With DFT-LDA, we obtain for the Co-Ga compound CoGa (Pm3̄m) (fixed CoFe cell) a magnetic moment per atom of 0.00 μB per atom.

Calculations on Hg2SSe (P3m1) with Stillinger-Weber (force field) yield a mean atomic volume of 26.6 A^3/atom.

With MACE-MPA-0 (machine-learned potential), we obtain for WMoN2 (Pmm2) a bulk elastic modulus of 439 GPa.

With GFN1-xTB (tight binding), we obtain for Ge₂Si (P3m1) (uniaxial strain ε = -0.75% along [112̄0]) a mean atomic volume of 23.4 A^3/atom.

With LAK, we obtain for ZrVPt₂Si₂ (zirconium vanadium platinum silicide) (Pmn2₁) (in the ferromagnetic phase) a magnetic moment per atom of 0.18 μB per atom.

With MACE-MPA-0 (machine-learned potential), we obtain for ZnHgSSe (Pmm2) (+1.5% biaxial strain in the (001) plane) a mean atomic volume of 25.5 A^3/atom.

Calculations on BaPbGe₂O₆ (P4/mmm) with DFT (PBEsol) yield a mean atomic volume of 11.6 A^3/atom.

Calculations on Al5SbAs4 (R3m) with MACE-MPA-0 (machine-learned potential) yield a ΔEf of -0.40 eV atom⁻¹.

With GLLB-SC, we obtain for ordered LiTa₀.₅Nb₀.₅O₃ (R3) a theoretical Eg of 6.01 eV.

With r2SCAN meta-GGA, we obtain for NbP (niobium phosphide) (Fm3̄m) (remark: doubtful: it includes the strain energy of another functional's geometry) a total-energy difference E − E_Pnma of 258.8 meV per atom.

Calculations on Sr₂CrN₃ (strontium chromium nitride) (P1̄) (at a pressure of 6 GPa) with r2SCAN meta-GGA yield a lattice parameter along the a axis of 5.565 Å, a cell length b of 5.861 Å, a cell parameter along the c axis of 6.556 Å, a mass per unit volume of 5.029 g/cm³, a nearest-neighbor distance averaged over all atoms of 2.023 Å and a distance from nitrogen to the closest atom in its first coordination shell of 1.705 Å. As measured, Sr2CrN3 (P-1) has a = 5.718, b = 5.954, c = 6.659 Å (single crystal, 173 K, single-crystal X-ray diffraction, on the paper's own axes).

Calculations on SiGe (Pnma) (+3% uniaxial strain along [010]) with GFN1-xTB (tight binding) yield a mean atomic volume of 23.4 A^3/atom.

With PET-MAD-S 1.6 (machine-learned potential), we obtain for ZrMoSe₅ (zirconium molybdenum selenide) (I4mm) (remark: without LO-TO splitting) a highest phonon wavenumber at q = 0 (without LO–TO splitting) of 292 1/cm.

With AM05, we obtain for Rb2PbCdI6 (P4/mmm) a ΔEf of -1.09 eV atom⁻¹.

With DFT-LDA, we obtain for tetragonal PbTiO₃ (uniaxial strain ε = +1.6% along [110]) a mean atomic volume of 12.0 A^3/atom. Experiment gives unstrained PbTiO3 (P4mm) a volume of 12.68 Å³/atom (298 K, diffraction).

With DFT (PBE), we obtain for Zr₃NiSi₃ (zirconium nickel silicide) (C2/m) a lattice parameter along the a axis of 9.889 Å, a cell length b of 3.861 Å, a cell parameter along the c axis of 12.97 Å and a cell angle beta (conventional cell) of 110.1 degrees.